Compound; Symmetry; Case; Theory; Theoretical band gap [eV]; experimental value
PbCu2PAs; P4mm; -; GGA-PBEsol; 0.00; -
Pb2SbVO6; Amm2; (100)-plane biaxial strain: +2.25%, cell clamped out of plane; DFT-LDA; 1.46; -
InSbTe3; Immm; external pressure of 4 GPa; GGA-PBE; 0.00; -
alpha-Si3N4; -; -; GGA-PBEsol; 4.52; optical gap = 5.6 eV (powder, diffuse reflectance edge)